compound  symmetry  system  observed  method  remark  atomic volume [Å³/atom]
trigonal ZnSiS  P3m1  -  -  rev-vdW-DF2  -  16.7
Ruddlesden–Popper Cr₃Sr₄O₁₀  -  (001) in-plane biaxial strain of -1.6%  -  DFT (r2SCAN)  not the ground state  11.9
triclinic BiSbSe₃  P1̄  -  -  DFT (PBEsol)  -  29.5
monoclinic ZnAg₂SiSSe₃  Cm  (001) in-plane biaxial strain of -1.2%  -  PET-OMAD-S (machine-learned potential)  -  22.4
hexagonal TiSc₃N₂  P6₃/mmc  P = 6 GPa  -  MACE-MPA-0 (machine-learned potential)  -  14.4
Sc2MnCuCd4  Amm2  -  -  SevenNet-l3i5 (machine-learned potential)  -  19.6
FeSi-type chromium monogermanide  -  tetrahedral magnetic structure  -  optB86b-vdW  -  13.4
rhombohedral SnZrNi₂O₆  R3  ISPIN = 1  -  DFT (PBEsol)  -  10.8
orthorhombic Ga₃AlZn₄Ca₂  C222  -  -  DFT (LDA)  -  17.8
In4Sb3Se  Cmmm  -  -  BEEF-vdW  -  29.2
tetragonal Zr₅Te₄  I4/m  (001) in-plane biaxial strain of -3%  unstrained Zr5Te4 (I4/m): volume = 24.74 Å³/atom (293 K, diffraction)  DFT (PBEsol)  -  23.3
rhombohedral GaMn₃Hf₂  R3̄m  P = 10 GPa  -  DFT (r2SCAN)  -  13.6
rhombohedral TaLiS₃  R3c  -  -  MACE-MPA-0 (machine-learned potential)  -  19.6
MoCo2Pt  P4/mmm  -  -  SevenNet-0 (machine-learned potential)  -  12.9
tetragonal AlAu₅  P4/mmm  (001) in-plane biaxial strain of -0.8%  -  EAM (force field)  doubtful: it relaxed to a cell whose proportions differ from the given one's by over 8%  17.3
triclinic Ag₂BeSiS₄  P1  -  -  DFT (PBEsol)  -  18.6
Ba2TiSnO6  P4/mmm  -  -  DFT (PBEsol)  -  13.3
monoclinic Ge₅C₇  Cm  (001) in-plane biaxial strain of -2.4%  -  DFT (LDA)  -  10.3
rhombohedral AuBa₂N  R3m  -  -  B1WC  -  26.9
tetragonal ZrCaN₂  P4/nmm  -  -  MACE-MPA-0 (machine-learned potential)  -  16.2
monoclinic Y₂La₄C₃Se₃  C2/m  -  -  r²SCAN+SOC  -  23.3
Ag3AsS4  Pmn21  -  volume = 22.33 Å³/atom (diffraction)  PET-OMat-S (machine-learned potential)  -  23.2
rhombohedral SnCdPb₂S₄  R3m  -  -  hybrid DFT (HSE06)  -  24.4
triclinic C₁₈H₁₂Br₄  P1̄  P = 2 GPa  -  HSE06+D3(BJ)  -  11.1